DFT results

We ran GGA-PBE on dhcp Pd(0001) [P63/mmc] (d_slab = 11.3 Å) and found that its workfunction is 5.23 eV. In experiments on Pd (Fm-3m), the work function is 5.12 eV (given as minus the chemical potential of the bulk metal).
When the neutral point defect V_Ge (site 5 of 5) in SnGe5 [P3m1] (24-atom host supercell) is calculated with GGA-PBE, the mean outward NN displacement Δr around the defect is -0.292 Å and the maximum host-atom displacement is 0.317 Å.
When NbWSi4(010) [Cmmm] (d_slab = 12.1 Å) is calculated with r²SCAN+rVV10 (remark: doubtful: it includes the strain energy of another functional's geometry), the specific surface energy is 2.45 J/m2.
When Cl substituting for Te in ZnTe [I-4m2] (under +1.2% of biaxial strain in the (001) plane, 25% Cl) is calculated with r²SCAN (remark: doubtful), the net μ_spin per cell is 0.232 μB and the highest spin moment of any atom is 0.019 μB.
We ran GGA-PBEsol on the (100) surface of NiZnAs2Te2 [Pmn21] (8.7 Å film) and found that its specific surface energy is 0.18 J/m2.
We ran LDA on Cs2GeCl6 [Fm-3m] and found that its average volume per atom is 26.5 Å^3/atom. When it is measured, the volume is 29.56 Å³/atom (diffraction).
We ran optB86b-vdW on rock-salt NiO(110) (d_slab = 7.2 Å) (remark: doubtful: it includes the strain energy of another functional's geometry) and found that its specific surface energy is 1.14 J/m2.
When the (11-20) surface of KLuF4 [R-3m] (5.9 Å film) is calculated with GGA-PBEsol (remark: doubtful), the ionization energy is 7.74 eV.
We ran PBE+D3(BJ) on the point defect S_Br in CdI2-type MgBr2 (-0.5% (0001) epitaxial strain, dopant fraction 1/18) and found that its a-axis length is 3.795 Å, its lattice parameter c is 6.233 Å, its average distance from the dopant site to its 3 nearest neighbors is 2.489 Å and its change in average atomic volume is -0.783 %.
When CrF2 [P21/c] is calculated with GGA-PBEsol, the net magnetic moment μ is 1.33 μB per atom.
We ran GGA-PBE on ordered In0.5Al0.5As0.5Sb0.5 [R3m] and found that its average volume per atom is 29.7 Å^3/atom.
We ran GGA-PBEsol on the (11-20) surface of ZnSnCTe [R3m] (7.6 Å film) and found that its electron affinity (EA) is 4.38 eV.
When the point defect Se_Cl in β-MgCl2 [P-3m1] (+1% (0001) epitaxial strain, dopant fraction 1/36) is calculated with PBEsol+D3(BJ), the net μ_spin per cell is 1 μB and the highest spin moment of any atom is 0.737 μB.
We ran GGA-PBEsol on SiC [Pmma] and found that its DOS within ~0.2 eV of EF is 0.144 states/eV per atom.
When EuGe2-type CaSi2(11-20) [P-3m1] (d_slab = 9.7 Å) is calculated with GGA-PBEsol (remark: doubtful: it includes the strain energy of another functional's geometry), the specific surface energy is 0.95 J/m2.
When TiO2 [P42/nmc] is calculated with GGA-PBE, the theoretical band-gap energy is 2.43 eV. Measurements on TiO2 (phase not stated) find a band gap of 3.15 eV (approximate).
When the (110) surface of ZrS [P4/nmm] (5.1 Å film) is calculated with RPBE (remark: doubtful: it includes the strain energy of another functional's geometry), the specific surface energy is 0.37 J/m2.
We ran PW91 on cassiterite (SnO2) (remark: doubtful: it includes the strain energy of another functional's geometry) and found that its formation energy per atom is -1.67 eV atom⁻¹. As measured, it has a formation enthalpy of -138.8 kcal/mol, or -2.006 eV/atom (rutile).
We ran GGA-PBEsol on the point defect P_S (site 4 of 4) in ordered ZnS0.5Se0.5 [P3m1] (dopant: P, 8.33%) (remark: doubtful) and found that its net μ_spin per cell is 0.019 μB and its highest spin moment of any atom is 0.002 μB.
We ran r²SCAN on HfC [I4/mmm] and found that its theoretical band-gap energy is 0.00 eV.
When Ru4GeSn3 [R3] is calculated with SCAN (remark: doubtful: it includes the strain energy of another functional's geometry), the formation energy per atom is -0.08 eV atom⁻¹.
We ran GGA-PBE on MnFeCo6Pt2Ni6 [I-42m] (remark: doubtful: it includes the strain energy of another functional's geometry) and found that its formation energy per atom is -0.01 eV atom⁻¹.
We ran GGA-PBEsol on α-quartz GeO2(0001) (d_slab = 17.1 Å) and found that its ionization energy is 8.33 eV.
When ordered W0.5Mo0.5Te2 [Cm] is calculated with r²SCAN+D3(BJ), the formation energy per atom is -0.19 eV atom⁻¹.
We ran RPBE on Cu2NiSn(001) [Cmcm] (d_slab = 6.5 Å) and found that its theoretical band-gap energy is 0.00 eV.
We ran GGA-PBEsol on the (0001) surface of Sc2O3 [R-3c] (9.6 Å film) and found that its electron affinity (EA) is 3.91 eV.
We ran GGA-PBE on a (110) film of LiAl (about 11 Å thick, with Cd for the outermost Li) (remark: doubtful) and found that its DOS within ~0.2 eV of EF is 0.331 states/eV per atom.
When FeNiB(110) [Fmmm] (d_slab = 5.3 Å) is calculated with LDA, the net magnetic moment μ is 0.75 μB per atom.
We ran rSCAN on the (100) surface of LiFeP [P4/nmm] (7.3 Å film) (remark: doubtful: it includes the strain energy of another functional's geometry) and found that its specific surface energy is 1.75 J/m2.
We ran r²SCAN on a free-standing 2D crystal of 2H graphite (C) (5 layers thick) and found that its workfunction is 4.31 eV. Experiment gives C (monolayer graphene, P63/mmc) a work function of 4.62 eV (monolayer, photoemission low kinetic energy cutoff).
We ran LDA on ilmenite MgSnO3(0001) (d_slab = 18.8 Å) and found that its electron affinity (EA) is 3.22 eV.
We ran GGA-PBEsol on TiGeO4 [Cmmm] and found that its a-axis length is 6.403 Å, its length of lattice vector b is 6.429 Å, its lattice parameter c is 2.894 Å, its theoretical density is 5.143 g/cm3, its mean distance to the closest neighbouring atom is 1.912 Å and its minimum distance between any two atoms is 1.898 Å.